Calculated properties

Crystal & Space group & System & Theory & Remark & Result & experiment \\
\hline
monoclinic LiZnAuBr$_4$ & Pc, no. 7 & - & r2SCAN+rVV10 & - & formation energy -0.87 eV per atom & - \\
BaHo2O4 & Pnma & - & DFT-HSE06 & 4f levels left out & theoretical band gap 4.77 eV & - \\
rhombohedral ThGeTeO$_7$ & R3m, no. 160 & no spin & DFT-r2SCAN & - & formation energy -1.98 eV per atom & - \\
hexagonal CsSrAu$_4$ & P6/mmm, no. 191 & - & DFT-r2SCAN & - & phonon-limited resistivity at 300 K along the best direction in r2SCAN 14.45 μΩ cm; ratio of the highest to the lowest resistivity by direction in r2SCAN 6.69; phonon-limited resistivity at 77 K by Ziman's formula in r2SCAN 4.71 μΩ cm; rise of the phonon-limited resistivity with temperature at 300 K in r2SCAN 0.34 % per K; Drude lifetime of the electrons at 300 K 12.9 fs; plasma energy in r2SCAN 4.33 eV & - \\
orthorhombic RbNbWO$_6$ & P2$_1$2$_1$2$_1$, no. 19 & - & DFT-r2SCAN & - & electronic permittivity 2.97; lowest optical vibration 25 cm⁻¹; highest vibration at Γ, with the longitudinal shift 994 cm⁻¹; width of negative permittivity between 770 and 1250 cm⁻¹ 16 cm⁻¹ & - \\
NbNS & Pmmn & - & r2SCAN+rVV10 & - & density 4.45 g/cm³; cohesive energy 5.92 eV/atom & - \\
monoclinic Ga$_2$GeO$_5$ & C2/m, no. 12 & - & DFT-r2SCAN & - & formation energy -1.96 eV per atom & - \\
trigonal CaLa$_2$GeBr$_4$ & P$\bar{3}$m1, no. 164 & - & r2SCAN+rVV10 & - & formation energy -1.94 eV per atom & - \\
orthorhombic ScReB$_2$ & Pnma, no. 62 & - & DFT-r2SCAN & - & formation energy -0.71 eV per atom & - \\
ScAu2 & I4/mmm & - & DFT-r2SCAN & - & formation energy -0.87 eV per atom & formation enthalpy = -250.2 kJ/mol (high-temperature direct synthesis calorimetry) \\
CaCuScS3 & Cmcm & - & DD-r2SCANH with spin-orbit coupling & - & theoretical band gap 2.04 eV & - \\
Rb2NaAlCl6 & Fm-3m & - & DFT (LDA) & - & reflectance at 58.4 nm by TDDFT 10.2 %; reflectance at 30.4 nm by TDDFT 0.43 %; depth of absorption at 58.4 nm by TDDFT 9.8 nm; depth of absorption at 30.4 nm by TDDFT 86.5 nm; depth of absorption at 30.4 nm over that at 58.4 nm 8.8 & - \\